Simulation summary

CoSeCl (space group C2/m) was studied in DD-RSH-CAM, where its calculated bandgap energy equals 2.48 eV.
C8H12N4 (space group #2) was studied in PBEsol+D3(BJ), where its calculated bandgap energy equals 2.91 eV.
LiBGeO4 (space group #82) (+1% (110) biaxial strain, out-of-plane dimension fixed) was studied in PBEsol+D3(BJ), where its calculated bandgap energy equals 4.60 eV.
Within DFT-HSE06, HfNbSe2Te2 (space group C2/m) (-0.5% biaxial strain in the (100) plane) is found to have a calculated bandgap energy of 0.00 eV.
GaSb (space group #136) was studied in r2SCANh, where its calculated bandgap energy equals 0.81 eV. In the lab, GaSb (F-43m) shows a band gap of 0.8 eV (80 K, optical absorption edge).
C28H16N2 (space group #15) (at 3 GPa) was studied in RS-DDH, where its calculated bandgap energy equals 2.57 eV.
In4Se3S2 (space group #12) was studied in DFT-HSE06, where its calculated bandgap energy equals 0.00 eV.
C20H8Br2Mn2O8S2 (space group #2) was studied in DD-RSH-CAM+SOC, where its calculated bandgap energy equals 4.71 eV.
Within DFT-r2SCAN, Fe3CoSi4 (space group #146) (+2.4% equibiaxial strain in (0001)) is found to have a calculated bandgap energy of 0.00 eV.
Within DFT-r2SCAN, Ca3In2O5Se (space group P4/mmm) is found to have a calculated bandgap energy of 1.49 eV.
LiYCu4 (space group #216) was studied in MS-PBEl, where its calculated bandgap energy equals 0.00 eV.
Within DFT-HSE06, Ti2CrN3 (space group #139) (-2.25% equibiaxial strain in (001)) is found to have a calculated bandgap energy of 0.00 eV.
Within DFT-PBEsol, Fe2Sb3 (space group R-3c) is found to have a calculated bandgap energy of 0.00 eV.
TaPt4SSe9 (space group #156) was studied in DFT (LDA), where its calculated bandgap energy equals 0.00 eV.
Within MS2, CrRuGa (space group #156) is found to have a calculated bandgap energy of 0.00 eV.
Within AK13, NaAg3HfTe4 (space group P-43m) (+0.8% uniaxial strain along [001]) is found to have a calculated bandgap energy of 2.43 eV.